Task: estimate the r²SCAN result for NpIn3 in Pm-3m.
Answer: largest site-resolved magnetic moment 3.84 μB, magnetisation μ0M 0.00 T and abs((N_↑ − N_↓)/(N_↑ + N_↓)) at EF 0.0 %
Experimentally, it has an ordered moment of 1.5 μB (for Np, 4 K, Mössbauer spectroscopy).

Task: estimate the PBE result for Ca3BiCl3 in Pm-3m.
Answer: calculated bandgap 1.80 eV

Task: estimate the an independent-particle absorption spectrum (r2SCAN+rVV10, shifted to HSE06's gap) result for spinel Lu2CdSe4 (gap: HSE06, wavelength: 589, thickness: 500).
Answer: calculated absorption onset relative to the band gap 0.15 eV, variation of the optical absorption onset with polarisation 0.00 eV, α(589 nm) 1.21 per μm, photovoltaic efficiency limit for an absorber thickness of 500 nm 21.2 %, 589 nm refractive index 2.69 and birefringence at a wavelength of 589 nm 0.000

Task: estimate the r2SCAN+rVV10 result for KScSe2 in P-3m1.
Answer: net magnetization 0.00 Bohr magnetons per atom

Task: estimate the r²SCAN result for Ti3Re3Si2B in P-62m (spin-unpolarized).
Answer: shear modulus 142 GPa and Young's modulus (Y) 356 GPa

Q: What does vdW-DF3-opt2 give for RbKO in R-3m?
A: The density is 3.04 g/cm3 and the signed distance to the hull of all other phases (positive above) is 29 meV atom⁻¹.

Q: What does r²SCAN give for CaAg3Ge2 in Imma?
A: The formation enthalpy is -0.08 eV per atom.

Task: estimate the HSE06 result for PbSe in I41/a.
Answer: calculated smallest valence-to-conduction band separation at the same k-point 1.56 eV
Measurements on PbSe (rocksalt, Fm-3m) find a smallest direct gap of 0.29 eV (300 K).

Task: estimate the HSE06 result for ordered K0.5Li0.5BO2 in P2_1.
Answer: calculated bandgap 5.61 eV

Q: What does r²SCAN give for NbFe3Co4 in Im-3m?
A: The formation enthalpy is -0.06 eV per atom.

Q: What does r²SCAN give for SrCu3 in R-3m (spin-unpolarized)?
A: The density is 5.85 g/cm3, the cohesive energy is 3.43 eV per atom and the N(EF) is 0.348 per eV per atom.

Q: What does DD-r2SCANH with spin-orbit coupling give for Na2SnSe3 in Cc?
A: The calculated bandgap is 2.56 eV.

Q: What does r²SCAN give for Ba3WO6 in R-3?
A: The calculated smallest valence-to-conduction band separation at the same k-point is 3.45 eV.

Q: What does PBE give for RbGd2F7 in Cmmm?
A: The formation enthalpy is -3.82 eV per atom.

Task: estimate the r²SCAN result for Sc3In3TeO12 in R3.
Answer: density 5.89 g/cm3, signed distance to the hull of all other phases (positive above) 22 meV atom⁻¹ and cohesive energy 5.43 eV per atom

Task: estimate the PBE result for LaAs in Cmcm.
Answer: formation enthalpy -1.39 eV per atom
Experiment gives LaAs (NaCl structure, Fm-3m) a formation enthalpy of -73 kcal/mol, or -1.58 eV/atom.

Q: What does r2SCAN+rVV10 give for Cu3(TeO3)2Br2 in C2/m?
A: The density is 5.18 g/cm3, the signed distance to the hull of all other phases (positive above) is 4 meV atom⁻¹ and the cohesive energy is 3.75 eV per atom.

Q: What does PET-OMat, harmonic, on a structure that the potential relaxed and DFT didn't give for (H3O)UO2(PO4) in P2_1/c?
A: The lowest zone-center optical phonon frequency (MLIP, imaginary shown as negative) is 35 cm-1, the highest zone-centre mode wavenumber from an ML force field neglecting LO/TO splitting is 3065 cm-1, the lowest phonon frequency at cell-doubling wavevectors from a machine-learning potential (negative if imaginary) is 16 cm-1, the wavenumber of the largest imaginary mode from a machine-learned force field (written as negative, 0 if absent) is 0 cm-1, the MLIP maximum phonon frequency is 3088 cm-1 and the mean phonon frequency ⟨ω⟩ (MLIP) is 707 cm-1.

Q: What does PBE give for BaMg2Al2N4 in P4/m?
A: The net magnetization is 0.00 Bohr magnetons per atom.

Task: estimate the r2SCAN+rVV10 result for ordered AsSe0.5S0.5 in C2/c.
Answer: density 4.15 g/cm3, signed distance to the hull of all other phases (positive above) 7 meV atom⁻¹ and cohesive energy 3.11 eV per atom

Task: estimate the r²SCAN result for SrZnBiSb in Pnma.
Answer: formation enthalpy -0.63 eV per atom

Q: What does r²SCAN give for Rb2CuP3S9 in P1?
A: The formation enthalpy is -0.63 eV per atom.

Task: estimate the HSE06 result for Rb2MgO2 in Ibam.
Answer: calculated smallest valence-to-conduction band separation at the same k-point 4.53 eV

Q: What does r²SCAN give for Li3MgO(PO4) in Pna2_1?
A: The V/N is 10.2 Å³/atom.